Computed values

We ran GGA-PBEsol on AlCr$_3$B$_4$ [No. 47] and found that its volume is 8.5 Å³/atom. Measurements on it find a volume of 8.83 Å³/atom (diffraction).

We ran MACE-MPA-0 (machine-learned potential) on AgLa$_5$S$_8$ [No. 82] ((100) biaxial strain, ε = +1.6%) and found that its volume is 24.2 Å³/atom.

We ran GGA-PBEsol on ZnTe [No. 181] and found that its theoretical band gap is 0.47 eV. In the lab, ZnTe (F-43m) shows a band gap of 2.2 eV (approximate).

When LiNi5 [P-62m] is calculated with GGA-PBEsol, the density of states within about 0.2 eV of the Fermi level is 1.449 states/eV per atom, the spin polarisation near the Fermi level is -72.66 % and the largest spin moment on one atom is 0.564 μB.

We ran HSE on Pt$_6$Sc$_2$B [No. 225] (at the lattice parameters of Sc$_2$Ni$_6$B) and found that its density of states within about 0.2 eV of the Fermi level is 0.766 states/eV per atom.

When Zr$_2$LaNaO$_6$ [No. 31] is calculated with N12 (remark: doubtful: it includes the strain energy of another functional's geometry), the energy of formation is -3.18 eV/atom.

We ran r²SCAN on In$_3$Y$_6$O$_2$ [No. 139] ((001) biaxial strain, ε = +1.6%) and found that its lattice constant a is 4.762 Å, its lattice constant c is 24.32 Å, its density is 5.481 g/cm³, its mean distance to the nearest neighbour is 2.578 Å, its shortest distance from In to its first shell of neighbours is 3.140 Å and its longest distance from In to its first shell of neighbours is 3.819 Å.

We ran r2SCAN+rVV10+SOC on C2F3N [P21/c] (at 1.5 GPa) and found that its theoretical smallest direct gap is 7.282 eV.